When hexagonal close-packed Zn is calculated with r²SCAN, the bulk modulus is 81 GPa. As measured, Zn (P63/mmc) has a bulk modulus of 72 GPa (hcp).
We ran GGA-PBEsol on zinc-blende CdTe [F-43m] (at 4.5 GPa) and found that its bulk modulus is 62 GPa. In experiments on CdTe (zincblende, F-43m), the bulk modulus is 42 GPa (powder, high-pressure XRD).